Q: What does PW91 give for zincblende ZnS?
A: The electron effective mass m* is 0.17 m_0.
As measured, ZnS (F-43m) has an electron mass of 0.34 m_e (zincblende, average mass at zone centre).

Q: What does DFT (PBEsol) give for tetragonal InBN₂ (No. 115)?
A: The electron effective mass m* is 0.16 m_0.

Q: What does DFT (PBEsol) give for Al3AsSb2 (P3m1) (+3% uniaxial strain along [0001])?
A: The electron effective mass m* is 0.08 m_0.

Q: What does DFT (PBE) give for cubic BaSnO3 (Pm-3m)?
A: The electron effective mass m* is 0.13 m_0.
When BaSnO3 (cubic perovskite, Pm-3m) is measured, the electron mass is 0.19 m_e (doped, film, 300 K, FTIR free carrier absorption with Hall carrier concentration).

Task: estimate the DFT-LDA result for wurtzite ZnTe (P63mc) (at 3 GPa).
Answer: electron effective mass m* 0.09 m_0
Experiment gives ZnTe (phase not stated) at ambient pressure an electron mass of 0.122 m_e (3.5 K, cyclotron resonance).

Task: estimate the DFT (PBEsol) result for tetragonal ordered Cd₀.₅Zn₀.₅Se (No. 115).
Answer: electron effective mass m* 0.07 m_0

Q: What does DFT (r2SCAN) give for tetragonal MgCd₂Te₃ (No. 119)?
A: The electron effective mass m* is 0.13 m_0.

Q: What does AM05 give for spinel Mg₂GeO₄ (ε_biax = +0.75% in the (001) plane)?
A: The electron effective mass m* is 0.31 m_0.

Q: What does PBE+D3(BJ) give for low quartz (SiO₂) (ε_biax = +1% in the (0001) plane)?
A: The electron effective mass m* is 0.51 m_0.
When SiO2 (amorphous) is measured, the electron mass is 0.5 m_e (film, tunnelling effective mass, thermally grown thin oxide, Fowler-Nordheim tunnelling).

Q: What does DFT (PBEsol) give for hexagonal diamond Si (remark: doubtful: the gap is so narrow that the bands may be inverted)?
A: The electron effective mass m* is 0.27 m_0.
In the lab, Si (Fd-3m) shows an electron mass of 0.26 mₑ (a conductivity mass).

Q: What does DFT (PBE) give for Li2PdO2 (Immm) (-0.75% uniaxial strain along [010])?
A: The electron effective mass m* is 0.82 m_0.

Q: What does GFN1-xTB (tight binding) give for cubic BAs (under biaxial strain of +3% in the (001) plane, other dimensions fixed)?
A: The electron effective mass m* is 0.39 m_0.

Q: What does rSCAN give for tetragonal ordered AlAs₀.₅Sb₀.₅ (No. 115)?
A: The electron effective mass m* is 0.18 m_0.

Task: estimate the mBJ result for cubic Ba₂InVO₆ (No. 225).
Answer: electron effective mass m* 3.13 m_0

Task: estimate the DFT (PBEsol) result for rhombohedral ordered CuIn₀.₅Al₀.₅O₂ (No. 166).
Answer: electron effective mass m* 0.53 m_0

Q: What does DFT (PBEsol) give for chalcopyrite LiGaTe₂ (at a pressure of 2 GPa)?
A: The electron effective mass m* is 0.44 m_0.

Q: What does DFT (PBE) give for trigonal YScAlN₃ (No. 156)?
A: The electron effective mass m* is 0.28 m_0.

Q: What does optB88-vdW give for rhombohedral perovskite KNbO₃ (at a pressure of 6 GPa)?
A: The electron effective mass m* is 0.57 m_0.

Q: What does PBEsol+SOC give for β-Li₃N?
A: The electron effective mass m* is 0.33 m_0.

Q: What does PW91 give for ZnO (ε_biax = +2.25% in the (0001) plane)?
A: The electron effective mass m* is 0.15 m_0.
When unstrained ZnO (P63mc) is measured, the electron mass is 0.27 m_e (mean value).

Q: What does PBE+D4 give for cubic C (No. 227) (+1.6% [001] uniaxial strain, lateral dimensions fixed)?
A: The electron effective mass m* is 0.40 m_0.
Experiment gives unstrained C (diamond, Fd-3m) an electron mass of 0.386 m_e (single crystal, conductivity, time-resolved cyclotron resonance).

Q: What does DFT (r2SCAN) give for YAlN2 (P4/nmm) (remark: doubtful)?
A: The electron effective mass m* is 0.28 m_0.

Q: What does GLLB-SC give for cubic K₃BrO (No. 221)?
A: The electron effective mass m* is 0.48 m_0.

Q: What does DFT (PBEsol) give for defect chalcopyrite HgIn₂Te₄?
A: The electron effective mass m* is 0.05 m_0.

Q: What does DFT (PBEsol) give for rhombohedral ordered Mg₀.₅Cd₀.₅Se (No. 166) (with the lattice vectors of MgZnSe₂)?
A: The electron effective mass m* is 0.24 m_0.

Task: estimate the SCAN result for zinc-blende InP (F-43m) (at 4 GPa).
Answer: electron effective mass m* 0.09 m_0
As measured, InP (F-43m) at ambient pressure has an electron mass of 0.077 m_e (conductivity).

Q: What does MS2 give for rocksalt SrSe (No. 225) (-0.75% uniaxial strain parallel to [001]) (remark: doubtful)?
A: The electron effective mass m* is 0.40 m_0.

Q: What does LAK give for GaB2N2P (P3m1) (on the lattice of AlB2N2P)?
A: The electron effective mass m* is 0.44 m_0.

Q: What does DFT (r2SCAN) give for trigonal AlBPSb (No. 156) (at a pressure of 12 GPa)?
A: The electron effective mass m* is 0.34 m_0.

Task: estimate the PBEsol+D3 result for orthorhombic Al₃PAsSb (No. 44) (remark: doubtful).
Answer: electron effective mass m* 0.33 m_0

Q: What does r2SCAN+rVV10 give for Li4H3Cl (Pm-3m) (remark: doubtful)?
A: The electron effective mass m* is 0.53 m_0.

Task: estimate the PBE+D4 result for NaCl-type NaBr (at a pressure of 2 GPa).
Answer: electron effective mass m* 0.31 m_0